First-principles data

Compound & Space group & Case & Theory & Remark & Result & experiment \\
\hline
ordered Sn0.25Si0.25Ge0.5 & P3m1, #156 & under biaxial strain of +1.6% in the (0001) plane & PET-OMat-S (machine-learned potential) & - & energy relative to the unstrained structure 4.754 meV/atom; avg. in-plane stress (+ = tension) 1.841 GPa & - \\
Sb2AsClI2 & Pmc21, #26 & - & PBE+D3(BJ) & - & a 4.043 Å; b lattice parameter 10.52 Å; lattice parameter c 8.712 Å; mass density 5.447 g/cm3; average nearest-neighbor distance ⟨dNN⟩ 2.852 Å & - \\
ScSbSe2Te & R3m, #160 & +2.25% axial strain in the [1-100] direction & r²SCAN+rVV10 & - & hole effective mass (harmonic mean over directions) 0.281 m_0; energy relative to the unstrained structure 2.866 meV/atom; σ (uniaxial, tension positive) 1.510 GPa & - \\
Nd2CoO4 & Fmmm & - & DFT-PBEsol & not the ground state & D(E) averaged from about 0.4 eV below to about 0.4 eV above EF 1.762 states/eV per atom; maximum local spin moment 2.931 Bohr magnetons & - \\
Be2Ge & Fm-3m, #225 & - & DFT-PBEsol & - & a 5.334 Å; mass density 3.969 g/cm3; average nearest-neighbor distance ⟨dNN⟩ 2.309 Å; min. Be–1NN distance 2.309 Å; longest Be–neighbour distance in the first coordination sphere 2.309 Å & - \\
Pb2ZrTiO6 & P4mm & -2.4% biaxial strain in the (001) plane & DFT-PBEsol & - & atomic volume 13.5 A^3/atom & - \\
Ni9Ga3C & P4/mmm, #123 & - & vdW-DF-cx & - & D(E) averaged from about 0.4 eV below to about 0.4 eV above EF 0.697 states/eV per atom & - \\
NaCuCr2F8 & Immm, #71 & - & DFT-PBEsol & - & ΔEf -2.32 eV per atom & - \\
Al3Ta3N8 & Pm, #6 & cell parameters taken from Al3V3N8 & DFT-PBEsol & - & average nearest-neighbor distance ⟨dNN⟩ 1.863 Å; average distance from the Ta site to the atoms in its nearest-neighbour shell 1.930 Å & - \\
Al3AsSb2 & P3m1, #156 & - & PET-OMAD-S (machine-learned potential) & - & G_Hill 29.40 GPa; E_Hill 74.88 GPa; single-crystal elastic constant C11 96.04 GPa; single-crystal elastic constant C12 38.57 GPa; single-crystal elastic constant C13 27.99 GPa; single-crystal elastic constant C33 115.0 GPa & - \\
YAgF4 & R-3m, #166 & - & DFT-PBE & doubtful & hole effective mass (harmonic mean over directions) 4.385 m_0 & - \\
ordered Mg0.5Zn0.5Se & P3m1, #156 & - & DFT-PBE & without LO-TO splitting & highest-frequency Γ mode without LO–TO splitting 281 cm⁻¹ & - \\
InAl2As2Sb & P3m1, #156 & - & DFT-PBEsol & - & mass density 4.568 g/cm3; average nearest-neighbor distance ⟨dNN⟩ 2.512 Å; a 4.229 Å; lattice parameter c 10.34 Å; mean distance between the indium site and the 4 closest atoms 2.661 Å & - \\
ordered MoS1.25Te0.75 & Pm, #6 & - & GW (G0W0 from PBE) & - & theoretical E_gap 0.54 eV & - \\
HfNbS4 & - & sheet, -1.2% uniaxial strain along a shortest lattice vector & DFT-PBE & - & theoretical E_gap 0.00 eV & - \\
AlIn3As4 & Cm & - & DFT (LDA) & - & atomic volume 26.1 A^3/atom & - \\
GaAlN2 & P3m1 & -1% uniaxial strain along [1-100] & DFT-PBE & - & theoretical E_gap 2.87 eV & - \\
Al2GaP3 & Cc, #9 & under biaxial strain of +1.5% in the (001) plane & DFT-PBEsol & - & theoretical smallest direct gap 1.769 eV & - \\
vanadium(II) chloride & C2/m, #12 & under biaxial strain of +2.25% in the (001) plane & PBE+D3(BJ) & - & maximum local spin moment 2.407 Bohr magnetons; energy relative to the unstrained structure 3.800 meV/atom; avg. in-plane stress (+ = tension) 1.664 GPa & - \\
NaBiO2 & C2/c & - & MACE-MPA-0 (machine-learned potential) & without LO-TO splitting & highest-frequency Γ mode without LO–TO splitting 439 cm⁻¹ & - \\
MgSiAs2O8 & Amm2, #38 & - & DFT-r2SCAN & - & atomic volume 11.2 A^3/atom & - \\
ordered K0.5Li0.5HTe & Pm, #6 & -0.8% axial strain in the [001] direction & optB88-vdW & - & theoretical smallest direct gap 2.184 eV & - \\
ordered Sr0.5Ba0.5ZrO3 & P4/mmm, #123 & - & DFT-PBE & - & minimum optical phonon frequency ω_min at the Γ point (imaginary modes negative) -93.23 cm⁻¹ & - \\
Zr2GaBi & Amm2, #38 & strained +4.5% in shear between [001] and [010] & PW91 & - & D(E) averaged from about 0.2 eV below to about 0.2 eV above EF 0.369 states/eV per atom; average vF 3.550 10⁵ m/s & - \\
Ga3AlO6 & R3 & +1.5% biaxial strain in the (0001) plane & DFT-PBE & - & atomic volume 10.0 A^3/atom & - \\
ordered Ta0.5Nb0.5MoS4 & Pm, #6 & - & rev-vdW-DF2 & - & theoretical E_gap 0.00 eV & - \\
Ca2NCl & R-3m & -3% uniaxial strain along [0001], other dimensions held & HSE06@PBE & - & theoretical E_gap 3.59 eV & - \\
delafossite CuInO2 & R-3m & - & DFT-HSE06 & - & theoretical E_gap 1.52 eV & - \\
hcp titanium & - & - & DFT-r2SCAN & - & atomic volume 17.3 A^3/atom & volume 17.66 Å³/atom (diffraction) \\
cubic lead zirconate & - & - & DFT (LDA) & - & ΔEf -2.73 eV per atom & - \\
MnZnS2 & Cm, #8 & under biaxial strain of -0.75% in the (010) plane & PW91 & - & maximum local spin moment 4.290 Bohr magnetons & - \\
ScGaO3 & R3c, #161 & (0001) biaxial strain, ε∥ = +2%, ε⊥ = 0 & PET-MAD-S 1.6+D3(BJ) (machine-learned potential) & - & energy relative to the unstrained structure 12.88 meV/atom; avg. in-plane stress (+ = tension) 9.348 GPa & - \\